Benchmark for Rb2Ni(SO4)2·6H2O (P21/c)

### Volume
| source | value | notes |
|---|---|---|
| r2SCAN | 10.82 Å³/atom | calculated |
| r2SCAN+U | 10.84 Å³/atom | calculated |
| measured | 10.93 Å³/atom | 293 K, diffraction |